DFT results

compound; symmetry; case; functional; remark; result; measured
rhombohedral La₂InGaO₆; R3̄; -; SevenNet-0 (machine-learned potential); doubtful: the cell and its end members may not have kept one structure; mixing energy relative to LaGaO₃ and LaInO₃ in the R3̄c structure 10.09 meV/atom; -
trigonal ordered Sn₀.₅Ge₀.₅; P3m1; P atom occupying a Ge lattice site (site 1 of 3), 1 in every 12 substituted; PBEsol; -; substitution energy E_sub 0.28 eV; -
monoclinic Sc₂In₂GaN₅; Cm; neutral N self-interstitial, 30-atom supercell; PBE; -; computed energy of the lowest unoccupied state relative to the highest occupied state 0.386 eV; -
rhombohedral Be₃ZnS₂Te₂; R3m; -; r2SCAN; -; m_e* 0.40 mₑ; -
tetragonal Nb₄N₃; -; (100) slab, 4.4-Å-thick slab; PBEsol; -; work function φ 3.25 eV; -
Sc3InN4; R-3m; (11-20) surface, 6.4 Å film; PBEsol; -; electron affinity (EA) 3.06 eV; -
rhombohedral NaNbO₃; R3c; (112̄0) slab, 10.8-Å-thick slab; MACE-MPA-0 (machine-learned potential); -; γ_surf 0.82 J/m²; -
BeBr2; Ibam; neutral Be vacancy, 30-atom cell; PBEsol+D3(BJ); -; "computed largest eigenvalue gap in the neighborhood of the Fermi level 3.469 eV; computed energy of the lowest unoccupied state relative to the highest occupied state 1.115 eV"; -
trigonal ordered Si₀.₅Ge₀.₅; P3̄m1; (112̄0) slab, d_slab = 9.9 Å, hydrogen termination; r2SCAN; -; electron affinity (EA) 3.38 eV; -
tetragonal SrAg₂Ge₂; I4/mmm; neutral Ag-on-Sr antisite defect, 25-atom supercell, elemental reference states; PBEsol; -; formation energy 3.59 eV; -
monoclinic Hf₄PtS₈Se₂; Cm; free-standing 2D crystal, 2L; PBE; -; computed bandgap energy 0.77 eV; -
rhombohedral InGaSbP; R3m; -; PBEsol; doubtful: it includes the strain energy of another functional's geometry; mixing energy relative to InGaP₂ and InGaSb₂ in the R3m structure 120.9 meV/atom; -
trigonal ordered W₀.₅Mo₀.₅N; P3m1; Hf atom occupying a W lattice site (site 2 of 2), 1 in every 8 substituted; MACE-MPA-0 (machine-learned potential); doubtful; substitution energy E_sub -2.21 eV; -
1T-HfS₂; P3̄m1; -; r²SCAN+D3(BJ); -; m_e* 0.61 mₑ; -
tetragonal Cd₂Al₅; I4/mmm; (100) slab, 5.9-Å-thick slab; PW91; doubtful: it includes the strain energy of another functional's geometry; γ_surf 0.68 J/m²; -
hexagonal NbSi₂; -; (0001) slab, 11.0-Å-thick slab; LDA; doubtful: it includes the strain energy of another functional's geometry; γ_surf 2.64 J/m²; -
cubic Mg₂AuCd; Fm3̄m; (110) slab, 4.7-Å-thick slab; PBEsol; -; computed bandgap energy 0.00 eV; -
rhombohedral ordered Hf₀.₅Zr₀.₅C; R3̄m; P atom occupying a C lattice site, 1 in every 14 substituted; LDA; doubtful: it includes the strain energy of another functional's geometry; substitution energy E_sub 0.18 eV; -
hexagonal TaP; P6̄m2; (112̄0) slab, 6.6-Å-thick slab; PBE; doubtful; work function φ 4.43 eV; -
HfNbS4; P2/m; sheet, 1 layer; LDA; doubtful; DOS within ~0.2 eV of E_F 0.409 states/eV per atom; -
hexagonal SrIn₂As₂; P6₃/mmc; Pb atom occupying an As lattice site, 1 in every 12 substituted; r2SCAN; -; "a-axis length 4.303 Å; length of lattice vector c 18.14 Å; average distance from the dopant site to its 3 nearest neighbors 2.838 Å; atomic volume change ΔΩ/Ω_0 1.850 %"; -
trigonal PbAs₂O₆; P3̄1m; -; HSE06; -; computed bandgap energy 3.49 eV; -
rhombohedral Ta₃W₄; R3; neutral W-on-Ta antisite defect, 35-atom supercell; r2SCAN; -; "mean radial shift ⟨Δr⟩ of the defect's first neighbours (negative if inward) -0.011 Å; largest host-atom relaxation distance 0.028 Å"; -
Ba2TiSnO6; Fm-3m; -; PBE; doubtful: it includes the strain energy of another functional's geometry; E_form -2.61 eV/atom; -
monoclinic BiSbSe₂Te; Cm; S atom occupying a Se lattice site (site 1 of 4), 1 in every 12 substituted; PET-OMat-S+D3(BJ) (machine-learned potential); -; substitution energy E_sub -0.05 eV; -
SrPbHf2O6; I-42m; (100) surface, 8.6 Å film; PBEsol; -; γ_surf 1.31 J/m²; -
CdAs2O6; P-31m; neutral O interstitial, 27-atom cell; PBEsol; -; largest host-atom relaxation distance 0.815 Å; -
hexagonal Ag₂O; -; (101̄0) slab, 11.1-Å-thick slab; PBE; -; γ_surf 0.70 J/m²; -
hexagonal diamond Sn; P63/mmc; (10-10) surface, 8.0 Å film, hydrogen-capped; PBEsol; -; VBM depth below vacuum 4.55 eV; -
CuPt-ordered GaP₀.₅As₀.₅; -; -; PBEsol; -; "computed largest eigenvalue gap in the neighborhood of the Fermi level 0.955 eV; computed energy of the lowest unoccupied state relative to the highest occupied state 0.955 eV"; GaP0.5As0.5 (alloy, F-43m): band gap = 2.0 eV (300 K)
orthorhombic ordered Hf₀.₅Zr₀.₅O₂; Pmmn; (100) slab, 7.1-Å-thick slab; LDA; -; VBM depth below vacuum 6.03 eV; -
monoclinic Ta₃VO₁₀; Pm; F atom occupying an O lattice site (site 1 of 10), dopant: F, 2.5%; PBEsol; -; "a-axis length 3.857 Å; b lattice parameter 3.820 Å; length of lattice vector c 12.70 Å; average distance from the dopant site to its 2 nearest neighbors 2.091 Å; atomic volume change ΔΩ/Ω_0 0.313 %"; -